Benchmark for Cr3B7O13I (F-43c)

Volume
- calculated, r2SCAN+U: 9.44 Å³/atom
- experiment: 9.49 Å³/atom (diffraction)

Density
- calculated, r2SCAN+U: 4.15 g/cm³
- experiment: 4.13 g/cm³ (cubic boracite, from X-ray cell, X-ray diffraction)